First-principles data

Compound; Space group; Case; measured; Functional; Cell volume per atom [Å³ per atom]
InSbS; C2/m; -; -; rVV10; 30.3
tetragonal ScZn2Al; P4/mmm, No. 123; -; -; DFT (PBEsol); 16.2
monoclinic CaZn2Ga2N4; Cm, No. 8; -; -; r2SCAN meta-GGA; 12.2
tetragonal La2AuO2; I4/mmm, No. 139; -; -; r2SCAN meta-GGA; 21.2
rhombohedral Ba2AuCu; R3m, No. 160; -1.2% uniaxial strain along [1-100]; -; r2SCAN meta-GGA; 38.2
cubic V2MoRu; Fm-3m, No. 225; -; -; PET-OMAD-S (machine-learned potential); 13.5
monoclinic AgP2; P21/c, No. 14; -; volume 18.76 Å³/atom (diffraction); DFT (PBEsol); 18.3
monoclinic Pb6S5; C2/m, No. 12; -; -; HSE06 hybrid DFT; 27.8
monoclinic Cs3RbPb4Br12; Pm, No. 6; -; -; MACE-MPA-0 (machine-learned potential); 40.2
orthorhombic GaAl5P3Bi3; Pmm2, No. 25; -; -; r2SCAN meta-GGA; 25.5
cubic double perovskite Sr2AlTaO6; -; -; -; HSE06 hybrid DFT; 11.8
trigonal RuIr2Ag; P3m1, No. 156; -; -; MACE-MPA-0 (machine-learned potential); 15.0
tetragonal SrMgPtGe2; I-4m2, No. 119; -; -; HSE12; 20.4
delafossite LaCuO2; R-3m; +2.4% biaxial strain in the (0001) plane; unstrained LaCuO2 (R-3m): volume 18.10 Å³/atom (diffraction); SCAN+rVV10; 18.4
tetragonal LaTeBr; P4/nmm, No. 129; -; -; r2SCAN meta-GGA; 31.0
orthorhombic Si5C; Imm2, No. 44; at 3 GPa; -; r2SCAN meta-GGA; 15.9